Calculated properties

Au<sub>2</sub>Ca (Imma, no. 74) / r²SCAN+rVV10 / spectral width of the hyperbolic region 0.00 eV / C* 7 / CIE 1976 lightness (L*) 79 / CIELAB a* -7 / CIE 1976 colour parameter b* 2 / minimum plasma energy over polarizations 4.66 eV
BiKS<sub>2</sub> (R-3m, no. 166) / r2SCAN / conduction-band density of states effective mass 0.467 m_0 / effective electron mass m<sub>n</sub>* in the direction of lowest mass 0.20 m_0 / effective electron mass m<sub>n</sub>* in the direction of largest mass 3.24 m_0 / energy of the next band above the CBM at the same k-point, relative to the CBM 1.42 eV / valence-band DOS effective mass 15.519 m_0 / m<sub>h</sub>* along the lightest direction 1.215 m_0
Os<sub>3</sub>NaO<sub>9</sub> (P-3m1, no. 164) / r2SCAN / formation energy -1.19 eV per atom
Rb<sub>6</sub>OTe<sub>2</sub> (P-31m, no. 162) / the Bethe-Salpeter equation (on r²SCAN's bands) / BSE binding energy of the lowest singlet exciton 0.486 eV / energy of the first bright exciton relative to the lowest singlet exciton 0.000 meV / total oscillator strength of the lowest bright exciton 0.40 per nm³ / oscillator strength f of the lowest-energy bright exciton, maximized over light polarization 1.2 per nm³
HfAu4 (I4/m) / linear response in PBEsol / total EPC strength 0.18
PrBi (Fm-3m) / PBEsol, at 300 K with vibrations / atomic volume at 300 K with phonon contributions (PBEsol) 34.02 Å³ per atom
MgAl3Te4I (R3m) / HSE06 / calculated minimum vertical gap between the valence and conduction bands 2.07 eV
GeS (R3m) / r2SCAN / calculated density 3.33 g/cc / formation energy ΔE<sub>cp</sub> relative to the most competing phases 97 meV per atom / atomisation energy per atom 3.62 eV per atom [observed: GeS (Pnma): cohesive energy = 715 kJ/mol (heats of formation); GeS (amorphous): density = 3.31 g/cm³ (freshly precipitated powder)]
Ac<sub>2</sub>BaTe<sub>2</sub>Se (Immm, no. 71) / r²SCAN+rVV10, from the optical spectrum / plasma frequency of the conduction electrons 4.02 eV
Na<sub>3</sub>AsS<sub>4</sub> (Pmn2<sub>1</sub>, no. 31) / PBEsol, for one domain at 0 K / magnitude of the longitudinal piezoelectric coefficient d<sub>33</sub> along c 20.9 pC/N
HoPd2Pb (P63/mmc) / r2SCAN / calculated density 11.95 g/cc / formation energy ΔE<sub>cp</sub> relative to the most competing phases 30 meV per atom / density of states at the Fermi energy 0.46 per eV per atom
PdCaBN (P4/nmm, no. 129) / PBEsol / coherence length ξ of the defect-free superconductor 2464 nm / λ⟨ω²⟩ 735 meV² / defect-free London length λ<sub>L</sub> 97 nm / electron-phonon-coupling-weighted log-average phonon energy 34.2 meV
KCu3Se2 (C2/m) / HSE06 / calculated minimum vertical gap between the valence and conduction bands 1.09 eV
Mo<sub>2</sub>SrO<sub>6</sub> (Fm-3m, no. 225) / r2SCAN / calculated density 5.36 g/cc / formation energy ΔE<sub>cp</sub> relative to the most competing phases 74 meV per atom / atomisation energy per atom 5.82 eV per atom / density of states at the Fermi energy 0.23 per eV per atom
BePt<sub>2</sub>Li (R-3m, no. 166) / r2SCAN / cell volume per atom 13.1 Å³ per atom
In<sub>4</sub>BaLi (Pmma, no. 51) / r2SCAN / total solar absorptance of a smooth, flat surface 28 % / localised surface plasmon Q factor (−ε<sub>1</sub>/ε<sub>2</sub>) for 250 nm light 1.30 / reflectivity at 250 nm 61 % / visible light transmittance of a film 10 nm thick 16 % / ΔR between polarizations at 250 nm 6 points
AlAg<sub>2</sub>BS<sub>4</sub> (I-4, no. 82) / r2SCAN / magnetic moment 0.00 Bohr magnetons per atom
PaNaO<sub>3</sub> (R3c, no. 161) / r²SCAN+rVV10 / static dielectric constant 17.2
VLi<sub>3</sub>O<sub>4</sub> (P6<sub>3</sub>mc, no. 186) / HSE06 / calculated minimum vertical gap between the valence and conduction bands 5.80 eV [observed: VLi3O4 (Pmn21): optical gap = 3.87 eV (single crystal, UV-visible transmission edge)]
tetragonal BaNi2As2 (I4/mmm), double counting: fixed, kelvin: 600 / PBEsol+DMFT at 600 K with a fixed double counting / magnetic-ion share of the DMFT DOS at the gap edge where that share is smaller (0 if gapless or if a wide band sets the gap) 0.0 %
YBi (P63/mmc) / PBEsol / electron-phonon resistivity at 300 K 26.3 micro-ohm cm [observed: YBi (Fm-3m): resistivity = 20 μΩ cm (single crystal, 300 K, four-probe)]
YCCl (P2<sub>1</sub>/c, no. 14) / r²SCAN+rVV10 / formation energy -1.50 eV per atom
Ge2P2Se6 (Pc), gap: HSE06, wavelength: 589, thickness: 500 / r²SCAN+rVV10 with independent particles and HSE06's gap / polarization anisotropy of the absorption onset 0.12 eV / absorption coefficient at 589 nm 0.00 per μm / theoretical maximum solar cell efficiency for a film 500 nm thick 13.7 % / high-frequency dielectric constant ε<sub>∞</sub> in the independent-particle approximation 8.56
Hg<sub>2</sub>Si<sub>2</sub>O<sub>5</sub> (C2, no. 5) / HSE06 / formation energy -2.01 eV per atom